Calculated properties

Mn2P (P63/mmc, no. 194) by r2SCAN meta-GGA → volume per atom 11.2 Å^3/atom [measured: Mn2P (P-62m): volume 12.26 Å³/atom (diffraction)]
Y2AsPO6 (R3m, no. 160) by DFT (PBEsol) → volume per atom 16.9 Å^3/atom
CeCu2Si2 (I4/mmm, no. 139) by MS1 → volume per atom 15.8 Å^3/atom [measured: volume 16.59 Å³/atom (198 K, diffraction)]
KIn3P2Te2 (P-4m2, no. 115) by N12 → volume per atom 32.8 Å^3/atom